Calculated properties

Ga2AlP2Sb (#156) | PET-OMat-S (machine-learned potential) | B0: 62 GPa
A7 antimony, biaxial ε∥ = +2%, (0001) plane | SevenNet-0 (machine-learned potential) | cell volume per atom: 32.7 Å³/atom [experiment: unstrained Sb (R-3m): volume 30.21 Å³/atom (299 K, diffraction)]
ScGaO3 (Pnma) | DFT-PBE | cell volume per atom: 10.4 Å³/atom
InGa2As3 (#119) | MACE-MPA-0+D3(BJ) (machine-learned potential) | cell volume per atom: 24.8 Å³/atom